Within r2SCAN, MgN3Re (#9) is found to have a computed band-gap energy of 2.09 eV.

Within r2SCAN, CaThBe2Si2 (Pmma) (no spin) is found to have a computed band-gap energy of 0.00 eV.

InPS4 (#82) was studied in HSE06, where its computed band-gap energy equals 3.58 eV. As measured, InPS4 (I-4) has a band gap of 3.44 eV.

LiBe3AlS5 (P21) was studied in GW (G0W0 from r²SCAN), where its computed band-gap energy equals 5.74 eV.

Within HSE06, O4Se3Sm4 (#38) (remark: 4f levels left out) is found to have a computed band-gap energy of 2.15 eV. Experimentally, it has an optical gap of 1.9 eV (roughly, at an unstated temperature, by diffuse reflectance).

Within HSE06, Br2ClLa2N (#72) is found to have a computed band-gap energy of 4.21 eV.

Within HSE06, CuRbS3Te (#11) is found to have a computed band-gap energy of 2.15 eV. In the lab, CuRbS3Te (phase not stated) shows a band gap of 1.95 eV.

AgNaSe4W (#23) was studied in HSE06, where its computed band-gap energy equals 1.41 eV.

Within HSE06, TlSbO3 (Fd-3m) is found to have a computed band-gap energy of 0.67 eV.

Within r2SCAN, YPd5Be2 (I4/mmm) is found to have a computed band-gap energy of 0.00 eV.

Within r2SCAN, B2 ClNa (#221) is found to have a computed band-gap energy of 4.89 eV. As measured, ClNa (Fm-3m) has a band gap of 8.97 eV.

B6Mg2Rh (#65) was studied in r2SCAN, where its computed band-gap energy equals 0.00 eV.

Within HSE06, TlCdF3 (Pm-3m) is found to have a computed band-gap energy of 5.50 eV.

Within PBE0, HfMo2O8 (P4/nnc) is found to have a computed band-gap energy of 5.32 eV.

Within r²SCAN+rVV10, BiHPt (#187) is found to have a computed band-gap energy of 0.00 eV.

Cl4HgMn (#166) was studied in r²SCAN+U+rVV10, where its computed band-gap energy equals 2.61 eV.

Within HSE06, rock-salt BaSe (Fm-3m) is found to have a computed band-gap energy of 2.81 eV. When BaSe (Fm-3m) is measured, the band gap is 3.42 eV (NaCl structure, 2 K, indirect, X-Gamma).

Within HSE06, I2La2O8 (#29) is found to have a computed band-gap energy of 2.79 eV.

Li2O9Si4 (#2) was studied in r²SCAN+rVV10, where its computed band-gap energy equals 5.88 eV.

bismite (Bi2O3) was studied in HSE06, where its computed band-gap energy equals 3.26 eV. As measured, Bi2O3 (P21/c) has a band gap of 2.84 eV (α, powder).

TlI3 (C2/m) was studied in HSE06, where its computed band-gap energy equals 1.57 eV.

CuLuSrTe3 (#63) was studied in HSE06, where its computed band-gap energy equals 1.25 eV.

Within HSE06, CeN3Ta (#161) is found to have a computed band-gap energy of 2.08 eV.

Within HSE06, Cd2CuGaTe4 (#121) is found to have a computed band-gap energy of 1.32 eV.

Within r2SCAN, AlMo2NaO8 (#15) is found to have a computed band-gap energy of 4.24 eV. Experimentally, it has an optical gap of 4.5 eV (monoclinic, ceramic, diffuse reflectance).

Re2Cu8Al5 (P-3m1) was studied in r²SCAN+rVV10, where its computed band-gap energy equals 0.00 eV.

O4PbSi (#141) was studied in DD-r²SCANH with spin-orbit coupling, where its computed band-gap energy equals 2.88 eV.

Within HSE06, Bi2O7Si2 (#12) is found to have a computed band-gap energy of 3.49 eV.

CaOs2Si2 (I4/mmm) was studied in r²SCAN+rVV10, where its computed band-gap energy equals 0.00 eV.

Within HSE06, RbSO2F (P21/m) is found to have a computed band-gap energy of 5.73 eV.

Ag2CuTaS4 (P-42m) was studied in HSE06, where its computed band-gap energy equals 2.81 eV.

Ga2(NH2)Cl4 (P1) was studied in an optimally tuned hybrid with spin-orbit coupling, where its computed band-gap energy equals 6.50 eV.